## Yb2O2(CN2) (P-3m1)
r2SCAN results
density: 7.50 g/cm³
energy above competing phases: -44 meV/atom
cohesive energy: 5.93 eV/atom

## Ca4SmO(BO3)3 (Cm)
HSE06 results
remark: 4f levels left out
calculated band gap: 6.16 eV

## Rb2(NO2)(OH)·H2O (Pm)
r2SCAN+rVV10 results
net magnetic moment: 0.00 μB per atom

## AlPS4 (P222)
HSE06+D3 results
volume: 24.0 Å³ per atom
expt.: volume 23.99 Å³/atom (diffraction)

## CrCl2 (Pnnm)
r2SCAN+rVV10 results
volume: 22.1 Å³ per atom
expt.: volume 23.00 Å³/atom (diffraction)

## LiMgPdGe (F-43m)
r2SCAN results
density: 5.81 g/cm³
cohesive energy: 3.28 eV/atom
states at Fermi level: 0.29 per eV per atom

## A15 Ta3Sb, compare: elements
PBE results
volume in PBE: 18.59 Å³ per atom
formation energy in PBE: -0.097 eV per atom
expt.: volume 18.24 Å³/atom (diffraction)

## Na2BrCl5 (R-3m)
r2SCAN+rVV10 results
volume: 24.5 Å³ per atom

## NaCa3Ag2Sb3 (Amm2)
HSE06 results
net magnetic moment: 0.00 μB per atom

## KAgTe (P4/nmm)
HSE06 results
calculated band gap: 1.66 eV

## La2AsTe (R-3m)
phonons alone in PBEsol, at 300 K results
mean free path of electrons at 300 K: 9.1 nm

## BaGeN2 (I-42d)
r2SCAN results
hole mass in the heaviest direction: 1.34 mₑ
holes' distance to the next band at their edge: 0.52 eV
least vertical distance from the electrons' band to the next, near its edge: 0.00 eV
holes' least distance to the next band, among the states near their edge: 0.00 eV
distance from the electrons' edge to the other spin's: 0.00 eV
distance from the holes' edge to the other spin's: 0.00 eV